Relaxed structures from a DFT study of I on Te's site in Bi2Te3 (R-3m)

They can include metastable forms and reference structures, such as a clean host or a free molecule. Learned potentials proposed many of the starting structures, and made any amorphous part.

A periodic cell (Bi20ITe29, charge +1), relaxed in r2SCAN+rVV10:
50
Lattice="-10.9873 3.8061 0 -2.1975 6.3435 -10.4599 -2.1975 -8.8809 -10.4599" pbc="T T T"
Bi -8.779 -0.007 -18.893
Bi -13.129 -0.056 -18.757
Te -10.984 -1.327 -17.103
Te -6.622 -1.305 -17.116
Te -13.2 2.494 -17.067
Te -13.159 -2.462 -14.309
Te -8.727 -2.478 -14.259
Te -4.377 -2.488 -14.263
Te -10.956 1.326 -14.265
Te -6.579 1.309 -14.262
Te -13.169 5.091 -14.307
Bi -10.919 -3.742 -12.618
Bi -13.202 7.539 -12.632
Bi -6.565 -3.794 -12.487
Bi -13.171 0.032 -12.523
Bi -8.791 0.042 -12.509
Bi -4.407 0.009 -12.513
Bi -10.973 3.823 -12.509
Bi -6.581 3.832 -12.536
Te -8.805 -5.072 -10.459
Te -4.372 -5.097 -10.466
Te -10.993 -1.273 -10.463
Te -6.594 -1.278 -10.458
Te -13.185 2.537 -10.466
Te -8.79 2.546 -10.472
Te -4.389 2.542 -10.471
Te -6.579 6.339 -10.468
Te -11.01 6.365 -10.466
Bi -8.801 -2.569 -8.394
Bi -4.411 -2.556 -8.419
Bi -6.592 1.226 -8.419
Bi -2.212 1.24 -8.403
Bi -10.975 1.259 -8.417
Bi -8.818 5.062 -8.446
Bi -2.181 -6.27 -8.297
Bi -4.467 5.012 -8.319
Te -6.611 -3.858 -6.668
Te -4.428 -0.058 -6.664
Te -8.803 -0.041 -6.667
Te -6.655 3.749 -6.673
Te -11.006 3.756 -6.667
Te -2.213 -3.824 -6.622
Te -2.226 3.731 -6.624
Te -2.184 -1.226 -3.862
Te -6.575 -1.218 -3.803
Te -8.762 2.573 -3.819
Te -4.398 2.595 -3.83
Bi -2.255 1.327 -2.175
Bi -6.607 1.274 -2.045
I -0.001 0.002 -0.007

A periodic cell (Bi20ITe29, charge +1), relaxed in r2SCAN+rVV10:
50
Lattice="-10.9873 3.8061 0 -2.1975 6.3435 -10.4599 -2.1975 -8.8809 -10.4599" pbc="T T T"
Bi -8.817 -0.039 -18.877
Bi -13.23 -0.062 -18.842
Te -13.181 2.491 -17.166
Te -11.018 -1.33 -17.118
Te -6.632 -1.294 -17.135
Te -8.797 2.471 -17.105
Te -13.165 -2.48 -14.265
Te -8.773 -2.503 -14.252
Te -10.952 1.298 -14.253
Te -6.537 1.334 -14.253
Te -13.163 5.136 -14.263
I -4.374 -2.503 -14.244
Bi -11.007 -3.807 -12.56
Bi -6.603 3.852 -12.552
Bi -13.161 7.662 -12.561
Bi -8.748 0.023 -12.534
Bi -10.979 3.817 -12.53
Bi -6.702 -3.865 -12.417
Bi -13.058 -0.055 -12.406
Bi -4.367 0.187 -12.385
Te -8.805 -5.07 -10.49
Te -4.399 -5.085 -10.46
Te -10.979 -1.268 -10.494
Te -6.577 -1.256 -10.463
Te -13.175 2.533 -10.457
Te -8.784 2.539 -10.472
Te -4.391 2.548 -10.497
Te -10.995 6.344 -10.475
Te -6.598 6.342 -10.468
Te -2.199 6.335 -10.468
Bi -2.192 -6.359 -8.422
Bi -4.388 -2.562 -8.4
Bi -6.608 1.239 -8.397
Bi -2.199 1.225 -8.396
Bi -10.983 1.263 -8.394
Bi -8.799 5.051 -8.419
Bi -4.41 5.109 -8.369
Bi -8.733 -2.569 -8.344
Te -2.211 -3.863 -6.662
Te -4.421 -0.052 -6.654
Te -2.242 3.736 -6.664
Te -11.012 3.756 -6.653
Te -6.617 3.763 -6.667
Te -8.811 -0.052 -6.637
Te -6.582 -1.228 -3.839
Te -2.176 -1.206 -3.834
Te -8.756 2.583 -3.848
Te -4.394 2.58 -3.79
Bi -6.607 1.258 -2.084
Bi -2.197 1.283 -2.069

A periodic cell (Bi20ITe29, charge -1), relaxed in r2SCAN+rVV10:
50
Lattice="-10.9873 3.8061 0 -2.1975 6.3435 -10.4599 -2.1975 -8.8809 -10.4599" pbc="T T T"
Te -4.413 -2.526 -20.9
Bi -8.763 -0.06 -18.858
Bi -13.206 -0.011 -18.826
Te -6.623 -1.334 -17.178
Te -13.154 2.514 -17.156
Te -11.016 -1.29 -17.098
I -4.389 -2.843 -14.541
Te -8.776 -2.493 -14.254
Te -10.949 1.302 -14.251
Te -13.161 -2.469 -14.218
Te -6.518 1.287 -14.248
Te -13.199 5.112 -14.237
Bi -4.374 0.001 -12.557
Bi -11.006 -3.798 -12.528
Bi -8.74 0.036 -12.514
Bi -10.999 3.826 -12.508
Bi -6.585 3.832 -12.527
Bi -13.192 7.649 -12.512
Bi -6.677 -3.84 -12.449
Bi -13.099 0.033 -12.404
Te -4.393 -5.058 -10.452
Te -8.782 -5.046 -10.497
Te -11.006 -1.237 -10.502
Te -4.41 2.46 -10.52
Te -8.79 2.563 -10.462
Te -11.006 6.34 -10.465
Te -6.586 6.34 -10.454
Te -6.562 -1.197 -10.44
Te -13.175 2.558 -10.439
Bi -4.387 4.906 -8.472
Bi -2.216 -6.387 -8.405
Bi -8.715 -2.515 -8.379
Bi -4.38 -2.544 -8.389
Bi -11.008 1.286 -8.404
Bi -6.575 1.286 -8.397
Bi -2.236 1.273 -8.425
Bi -8.79 5.064 -8.378
Te -6.59 -3.828 -6.659
Te -2.223 -3.816 -6.653
Te -8.807 -0.016 -6.662
Te -4.412 0 -6.67
Te -11.029 3.793 -6.667
Te -6.633 3.836 -6.602
Te -2.197 3.76 -6.632
Te -6.582 -1.225 -3.801
Te -2.177 -1.206 -3.799
Te -8.781 2.57 -3.795
Te -4.413 2.573 -3.76
Bi -6.612 1.254 -2.026
Bi -2.196 1.31 -2.031

A periodic cell (Bi20ITe29, atomic moments summing to 0.7 μB), relaxed in r2SCAN+rVV10 with forces of up to 0.14 eV/Å left:
50
Lattice="-10.9873 3.8061 0 -2.1975 6.3435 -10.4599 -2.1975 -8.8809 -10.4599" pbc="T T T"
Te -4.398 -2.531 -20.912
Bi -8.776 -0.041 -18.858
Bi -13.218 -0.042 -18.835
Te -11.009 -1.312 -17.115
Te -6.622 -1.282 -17.133
Te -13.174 2.498 -17.147
I -4.39 -2.685 -14.38
Te -8.77 -2.503 -14.259
Te -10.96 1.293 -14.253
Te -6.544 1.323 -14.263
Te -13.175 5.135 -14.262
Te -13.163 -2.493 -14.249
Bi -10.997 -3.808 -12.542
Bi -8.748 0.028 -12.523
Bi -4.379 0.14 -12.476
Bi -10.998 3.819 -12.523
Bi -6.601 3.844 -12.541
Bi -13.174 7.66 -12.528
Bi -6.694 -3.868 -12.431
Bi -13.074 -0.047 -12.414
Te -8.796 -5.063 -10.489
Te -4.394 -5.073 -10.454
Te -10.988 -1.259 -10.499
Te -2.199 -1.264 -10.462
Te -6.571 -1.245 -10.465
Te -4.402 2.54 -10.49
Te -8.789 2.553 -10.476
Te -10.996 6.341 -10.468
Te -6.586 6.342 -10.454
Bi -2.208 -6.371 -8.399
Bi -8.729 -2.547 -8.358
Bi -4.382 -2.549 -8.402
Bi -10.998 1.277 -8.408
Bi -6.599 1.258 -8.405
Bi -2.211 1.258 -8.406
Bi -4.39 5.01 -8.409
Bi -8.787 5.056 -8.407
Te -2.214 -3.819 -6.657
Te -8.814 -0.026 -6.655
Te -4.419 -0.019 -6.662
Te -11.011 3.777 -6.662
Te -6.596 -3.836 -6.649
Te -2.212 3.746 -6.629
Te -6.616 3.778 -6.646
Te -6.591 -1.233 -3.825
Te -2.176 -1.209 -3.82
Te -8.769 2.573 -3.821
Te -4.402 2.561 -3.78
Bi -6.61 1.251 -2.056
Bi -2.199 1.285 -2.046

A periodic cell (Bi38ITe56, charge +1), relaxed in r2SCAN+rVV10:
95
Lattice="-4.3949 10.1496 -10.4599 -15.3822 3.8061 0 -4.3949 12.687 10.4599" pbc="T T T"
Bi -13.175 12.704 -8.434
Bi -8.787 12.675 -8.419
Bi -17.509 12.64 -8.308
Te -4.401 7.595 -6.667
Te -15.359 11.401 -6.671
Te -10.998 11.422 -6.709
Te -6.609 11.426 -6.667
Te -17.57 15.233 -6.666
Te -13.188 15.227 -6.7
Te -8.792 15.223 -6.707
Te -10.954 6.357 -3.782
Te -13.175 10.147 -3.756
Te -4.394 10.147 -3.761
Te -17.573 10.152 -3.756
Te -8.792 10.152 -3.751
Te -15.378 13.958 -3.763
Te -10.981 13.96 -3.76
Te -6.589 13.965 -3.753
Te -8.787 17.728 -3.788
Te -17.579 17.761 -3.764
Te -13.184 17.759 -3.76
Te -6.589 6.339 -3.745
Bi -13.106 5.123 -2.143
Bi -13.182 12.685 -2.054
Bi -8.79 20.212 -2.148
Bi -17.574 20.299 -2.051
Bi -8.766 5.062 -2.017
Bi -4.376 5.102 -2.025
Bi -15.374 8.882 -2.037
Bi -10.978 8.903 -2.014
Bi -6.593 8.891 -2.04
Bi -17.567 12.694 -2.042
Bi -8.779 12.702 -2.041
Bi -19.77 16.486 -2.045
Bi -15.383 16.5 -2.046
Bi -11.005 16.485 -2.027
Bi -6.57 16.493 -2.019
Bi -13.182 20.298 -2.043
I -0.001 0.001 0
Te -11.009 3.807 0.002
Te -6.594 3.804 0.003
Te -2.188 3.786 -0.002
Te -13.195 7.596 0
Te -8.79 7.609 0.004
Te -4.391 7.607 -0.001
Te -15.379 11.415 -0.007
Te -10.988 11.414 0.002
Te -6.593 11.418 0.001
Te -17.579 15.224 -0.002
Te -13.184 15.227 -0.003
Te -8.793 15.228 0.005
Te -19.781 19.036 0
Te -15.381 19.034 -0.005
Te -10.978 19.047 -0.001
Te -17.578 22.839 -0.004
Te -13.163 22.836 -0.003
Te -21.984 22.856 0.001
Bi -10.99 6.345 2.041
Bi -6.598 6.344 2.05
Bi -8.789 10.143 2.046
Bi -17.602 10.15 2.018
Bi -13.167 10.157 2.026
Bi -4.402 10.157 2.044
Bi -15.394 13.941 2.041
Bi -6.605 13.948 2.041
Bi -13.195 17.739 2.013
Bi -17.579 17.752 2.039
Bi -8.798 17.76 2.035
Bi -19.796 21.541 2.024
Bi -15.406 21.581 2.017
Bi -15.382 6.431 2.148
Bi -10.989 13.957 2.052
Bi -11.067 21.519 2.142
Te -17.584 20.304 3.745
Te -15.386 8.915 3.788
Te -10.989 8.885 3.759
Te -6.593 8.881 3.763
Te -17.583 12.678 3.752
Te -13.191 12.683 3.758
Te -8.794 12.685 3.762
Te -19.778 16.496 3.759
Te -15.38 16.491 3.75
Te -10.998 16.495 3.755
Te -6.599 16.491 3.754
Te -13.219 20.285 3.781
Te -15.381 11.42 6.707
Te -10.985 11.416 6.699
Te -6.603 11.41 6.666
Te -17.564 15.216 6.667
Te -13.175 15.221 6.708
Te -8.814 15.243 6.669
Te -19.771 19.048 6.665
Bi -6.664 14.004 8.307
Bi -10.997 13.939 8.433
Bi -15.386 13.968 8.418

A periodic cell (Bi20ITe29, charge +1), relaxed in HSE06:
50
Lattice="-10.9873 3.8061 0 -2.1975 6.3435 -10.4599 -2.1975 -8.8809 -10.4599" pbc="T T T"
Bi -8.777 -0.008 -18.903
Bi -13.128 -0.057 -18.766
Te -10.98 -1.32 -17.132
Te -6.618 -1.298 -17.144
Te -13.195 2.501 -17.098
Te -13.161 -2.47 -14.28
Te -13.171 5.083 -14.279
Te -8.73 -2.483 -14.23
Te -4.382 -2.496 -14.232
Te -10.96 1.319 -14.237
Te -6.583 1.302 -14.233
Te -8.774 5.12 -14.234
Bi -10.92 -3.742 -12.61
Bi -13.203 7.539 -12.624
Bi -6.568 -3.793 -12.477
Bi -13.172 0.031 -12.514
Bi -8.794 0.044 -12.499
Bi -4.408 0.01 -12.504
Bi -10.973 3.823 -12.502
Bi -6.583 3.833 -12.526
Te -8.807 -5.072 -10.457
Te -4.372 -5.095 -10.465
Te -10.992 -1.275 -10.463
Te -6.592 -1.278 -10.459
Te -13.185 2.537 -10.466
Te -8.791 2.546 -10.471
Te -4.39 2.544 -10.47
Te -6.577 6.34 -10.47
Te -11.01 6.363 -10.466
Bi -8.816 5.062 -8.456
Bi -8.799 -2.569 -8.403
Bi -4.41 -2.556 -8.427
Bi -6.59 1.225 -8.428
Bi -2.211 1.241 -8.411
Bi -10.974 1.258 -8.427
Bi -2.181 -6.27 -8.306
Bi -4.466 5.012 -8.327
Te -6.609 -3.853 -6.697
Te -4.424 -0.051 -6.691
Te -8.799 -0.035 -6.696
Te -2.224 3.74 -6.652
Te -11.002 3.764 -6.697
Te -6.652 3.754 -6.701
Te -2.211 -3.815 -6.65
Te -2.189 -1.233 -3.831
Te -8.765 2.565 -3.791
Te -4.402 2.589 -3.801
Bi -2.256 1.328 -2.166
Bi -6.609 1.276 -2.035
I -0.002 0.002 -0.007

A periodic cell (Bi20ITe29, net moment 1 μB), relaxed in HSE06:
50
Lattice="-10.9873 3.8061 0 -2.1975 6.3435 -10.4599 -2.1975 -8.8809 -10.4599" pbc="T T T"
Bi -8.769 -0.011 -18.904
Bi -13.117 -0.053 -18.742
Te -10.968 -1.327 -17.142
Te -6.608 -1.285 -17.147
Te -13.188 2.521 -17.09
Te -13.156 -2.485 -14.275
Te -13.173 5.061 -14.286
Te -8.727 -2.498 -14.212
Te -4.382 -2.506 -14.225
Te -10.958 1.31 -14.225
Te -6.588 1.287 -14.233
Te -8.773 5.111 -14.237
Bi -10.922 -3.751 -12.611
Bi -13.21 7.528 -12.639
Bi -6.571 -3.8 -12.46
Bi -13.174 0.031 -12.516
Bi -8.805 0.032 -12.496
Bi -4.419 0.002 -12.502
Bi -10.982 3.835 -12.5
Bi -6.588 3.822 -12.535
Te -8.804 -5.078 -10.453
Te -4.367 -5.103 -10.462
Te -10.994 -1.283 -10.464
Te -6.59 -1.282 -10.457
Te -13.183 2.534 -10.469
Te -8.788 2.545 -10.476
Te -4.383 2.545 -10.475
Te -6.567 6.337 -10.474
Te -11.007 6.365 -10.468
Bi -8.801 5.061 -8.469
Bi -8.788 -2.561 -8.399
Bi -4.399 -2.567 -8.431
Bi -6.574 1.232 -8.443
Bi -2.199 1.234 -8.416
Bi -10.961 1.258 -8.437
Bi -2.165 -6.263 -8.29
Bi -4.451 5.013 -8.328
Te -6.606 -3.847 -6.699
Te -8.79 -0.022 -6.705
Te -4.421 -0.043 -6.709
Te -2.215 3.744 -6.657
Te -10.994 3.766 -6.71
Te -6.643 3.757 -6.721
Te -2.205 -3.794 -6.648
Te -2.187 -1.255 -3.839
Te -8.763 2.545 -3.788
Te -4.401 2.588 -3.788
Bi -2.253 1.317 -2.182
Bi -6.607 1.27 -2.035
I -10.981 3.804 -0.004

A periodic cell (Bi20ITe29, charge +1), relaxed in DD-RSH-CAM:
50
Lattice="-10.9873 3.8061 0 -2.1975 6.3435 -10.4599 -2.1975 -8.8809 -10.4599" pbc="T T T"
Bi -8.779 -0.007 -18.893
Bi -13.129 -0.056 -18.757
Te -10.984 -1.327 -17.103
Te -6.622 -1.305 -17.116
Te -13.2 2.494 -17.067
Te -13.159 -2.462 -14.309
Te -8.727 -2.478 -14.259
Te -4.377 -2.488 -14.263
Te -10.956 1.326 -14.265
Te -6.579 1.309 -14.262
Te -13.169 5.091 -14.307
Bi -10.919 -3.742 -12.618
Bi -13.202 7.539 -12.632
Bi -6.565 -3.794 -12.487
Bi -13.171 0.032 -12.523
Bi -8.791 0.042 -12.509
Bi -4.407 0.009 -12.513
Bi -10.973 3.823 -12.509
Bi -6.581 3.832 -12.536
Te -8.805 -5.072 -10.459
Te -4.372 -5.097 -10.466
Te -10.993 -1.273 -10.463
Te -6.594 -1.278 -10.458
Te -13.185 2.537 -10.466
Te -8.79 2.546 -10.472
Te -4.389 2.542 -10.471
Te -6.579 6.339 -10.468
Te -11.01 6.365 -10.466
Bi -8.801 -2.569 -8.394
Bi -4.411 -2.556 -8.419
Bi -6.592 1.226 -8.419
Bi -2.212 1.24 -8.403
Bi -10.975 1.259 -8.417
Bi -8.818 5.062 -8.446
Bi -2.181 -6.27 -8.297
Bi -4.467 5.012 -8.319
Te -6.611 -3.858 -6.668
Te -4.428 -0.058 -6.664
Te -8.803 -0.041 -6.667
Te -6.655 3.749 -6.673
Te -11.006 3.756 -6.667
Te -2.213 -3.824 -6.622
Te -2.226 3.731 -6.624
Te -2.184 -1.226 -3.862
Te -6.575 -1.218 -3.803
Te -8.762 2.573 -3.819
Te -4.398 2.595 -3.83
Bi -2.255 1.327 -2.175
Bi -6.607 1.274 -2.045
I -0.001 0.002 -0.007

A periodic cell (Bi20ITe29, net moment 1 μB), relaxed in DD-RSH-CAM:
50
Lattice="-10.9873 3.8061 0 -2.1975 6.3435 -10.4599 -2.1975 -8.8809 -10.4599" pbc="T T T"
Bi -8.771 -0.01 -18.894
Bi -13.119 -0.052 -18.733
Te -10.972 -1.334 -17.114
Te -6.612 -1.292 -17.119
Te -13.192 2.514 -17.059
Te -13.154 -2.476 -14.303
Te -4.377 -2.499 -14.256
Te -10.954 1.317 -14.253
Te -6.584 1.294 -14.262
Te -13.171 5.069 -14.314
Te -8.725 -2.493 -14.241
Bi -10.921 -3.75 -12.62
Bi -13.209 7.529 -12.647
Bi -6.568 -3.8 -12.469
Bi -13.173 0.031 -12.525
Bi -8.803 0.031 -12.505
Bi -4.418 0.001 -12.511
Bi -10.982 3.835 -12.508
Bi -6.586 3.821 -12.544
Te -8.803 -5.077 -10.454
Te -4.366 -5.105 -10.462
Te -10.994 -1.281 -10.463
Te -6.591 -1.283 -10.456
Te -13.183 2.534 -10.469
Te -8.786 2.545 -10.477
Te -4.382 2.543 -10.476
Te -6.568 6.336 -10.472
Te -11.007 6.367 -10.467
Bi -8.804 5.061 -8.46
Bi -8.791 -2.561 -8.389
Bi -4.399 -2.568 -8.423
Bi -6.576 1.233 -8.433
Bi -2.2 1.233 -8.408
Bi -10.962 1.259 -8.428
Bi -2.166 -6.264 -8.281
Bi -4.452 5.013 -8.32
Te -6.608 -3.852 -6.671
Te -4.425 -0.05 -6.682
Te -8.794 -0.028 -6.676
Te -10.999 3.758 -6.68
Te -6.645 3.752 -6.692
Te -2.207 -3.802 -6.62
Te -2.218 3.735 -6.629
Te -2.183 -1.248 -3.869
Te -6.573 -1.228 -3.806
Te -8.759 2.553 -3.816
Te -4.398 2.595 -3.817
Bi -2.252 1.316 -2.191
Bi -6.605 1.268 -2.044
I -10.981 3.804 -0.004
